ordered Sn0.5Si0.5O2 [P-421m], (100)-oriented surface, film 6.7 angstroms in thickness by GGA-PBE -> E_vac − E_CBM 5.6 eV
Ta5NbC3N3 [Amm2], (010) surface, 9.1 Å film by r²SCAN -> surface energy σ 3.4 J/m^2
NbSSe [R3m] by r2SCAN+rVV10 -> DOS near E_F (about ±0.2 eV) 0.896 states/eV per atom, average v_F 2.239 10⁵ m/s
β-Ge3N4 [P63/m], (0001)-oriented surface, film 7.8 angstroms in thickness by LDA -> calculated lowest direct bandgap 0.590 eV
B1 ZrN, (110)-oriented surface, film 11.2 angstroms in thickness by optB88-vdW -> electron work function 3.2 eV [experiment: ZrN (Fm-3m): work function = 3.9 eV]
SnCd2Se2Te [P3m1], P substituting for Se (next to 3 Cd and 3 Sn), 1 in 8 by PET-OMat-S (machine-learned potential) -> substitution energy E_sub 1.2 eV
MgC4H4O4 [C2], neutral H interstitial, 26-atom cell, from the pure elements by GGA-PBEsol -> energy of formation 2.1 eV
Ni2Pt [Immm], neutral vacancy on the nickel sublattice, supercell of 27 atoms by GGA-PBEsol (remark: doubtful) -> total spin magnetic moment of the cell 15.51 Bohr magnetons
w-BN [P63mc], neutral B vacancy, under +1.5% of biaxial strain in the (0001) plane, 48-atom cell, B-rich by WC (remark: doubtful: it includes the strain energy of another functional's geometry) -> energy of formation 7.9 eV
W2AlAgO8 [P2/c] by SCAN -> calculated electronic band gap 2.4 eV
B2NP [P3m1], (11-20)-oriented surface, film 4.3 angstroms in thickness by GGA-PBEsol -> average nearest-neighbor distance 1.596 Å, geometric slab thickness excluding atomic radii 3.519 Å, minimum nearest-neighbour distance 1.435 Å
Co2SrGe2 [I4/mmm], (101)-oriented surface, film 7.5 angstroms in thickness by GGA-PBEsol (remark: doubtful) -> DOS near E_F (about ±0.2 eV) 0.466 states/eV per atom
ordered Ta0.5Nb1.5CN [Pm], boron replacing carbon (next to 4 Nb and 2 Ta), doped with 25% boron by GGA-PBE -> DOS near E_F (about ±0.4 eV) 0.569 states/eV per atom
Sn5Li2 [P4/mbm] by PBE+D3(BJ) -> volume 23 Å³/atom [experiment: volume = 23.56 Å³/atom (diffraction)]
AlB2-type NbB2 [P6/mmm], neutral interstitial nitrogen, supercell of 24 atoms by GGA-PBEsol -> DOS near E_F (about ±0.4 eV) 0.314 states/eV per atom
ScGaAl2O6 [R3], Si substituting for Ga, 1 in 4 by MACE-MPA-0 (machine-learned potential) -> substitution energy E_sub -1.3 eV
HfO2, thin (100)-oriented layer, slab thickness of about 8 Å by GGA-PBEsol -> E_vac − E_CBM 3.2 eV
CuAu-I In0.5Al0.5As, neutral vacancy on the indium sublattice, biaxial ε_∥ = -2.4% on (001), 32 atoms/cell by GGA-PBEsol (remark: doubtful) -> total spin magnetic moment of the cell 0.333 Bohr magnetons, largest atomic spin magnetic moment 0.022 Bohr magnetons
TiMgO3 [C2/m], (100)-oriented surface, film 6.3 angstroms in thickness by GGA-PBE -> surface energy σ 0.2 J/m^2
ordered Hf0.25Ti0.75O2 [C222], neutral vacancy on the oxygen sublattice (site 1 of 3), relative to the pure elements, supercell of 36 atoms by r²SCAN -> energy of formation 6.0 eV
Ti2WHfO8 [Cmm2], molybdenum replacing titanium (site 2 of 2), 1/4 substitution by GGA-PBE -> DOS near E_F (about ±0.4 eV) 0.372 states/eV per atom, spin polarization around the Fermi energy 15.54 %
PtNiGeSi [Pmn21] by SevenNet-0 (machine-learned potential) -> lowest ω_opt(Γ) (< 0 if imaginary) 51.99 cm^-1
ordered GeS0.25Se0.25Te0.5 [Pm], freestanding sheet, 2L by rev-vdW-DF2 -> average nearest-neighbor distance 2.608 Å, vertical height h between the lowest and highest atoms 20.27 Å, mean spacing of neighbouring layers 11.56 Å
Nb2TaCN2 [P3m1] by rev-vdW-DF2 -> DOS near E_F (about ±0.4 eV) 0.390 states/eV per atom
Bi2Te3, Br substituting for Te (3-fold site) in a sheet, 4.76% Br by GGA-PBEsol (remark: doubtful) -> total spin magnetic moment of the cell 0.367 Bohr magnetons, largest atomic spin magnetic moment 0.014 Bohr magnetons
WTaC [P3m1] by PET-MAD-S 1.6 (machine-learned potential) -> arithmetic mean of the Voigt and Reuss shear moduli 129.0 GPa, VRH Young's modulus 337.2 GPa, elastic stiffness coefficient c11 473.5 GPa, elastic stiffness coefficient c12 185.1 GPa, elastic stiffness coefficient c13 203.8 GPa, elastic stiffness coefficient c33 493.2 GPa
AuLa [Cmcm], (010)-oriented surface, film 17.0 angstroms in thickness by GGA-PBEsol -> electron work function 2.8 eV
Fe3Sn [P63/mmc] by GGA-PBEsol -> volume 13 Å³/atom [experiment: volume = 13.98 Å³/atom (diffraction)]
C54 TiGe2 [Fddd] by GGA-PBE -> DOS near E_F (about ±0.4 eV) 0.373 states/eV per atom
Au2O3 [Fdd2], (010)-oriented surface, film 6.4 angstroms in thickness by GGA-PBEsol -> E_vac − E_CBM 6.4 eV
ordered Sb2Se0.5S2.5, freestanding sheet by GGA-PBE -> E_vac − E_CBM 5.2 eV
Heusler SnCo2Ti, neutral tin on the cobalt site, supercell of 32 atoms by r2SCAN+rVV10 -> DOS near E_F (about ±0.4 eV) 0.204 states/eV per atom, spin polarization around the Fermi energy 74.36 %, total spin magnetic moment of the cell 17 Bohr magnetons, largest atomic spin magnetic moment 1.280 Bohr magnetons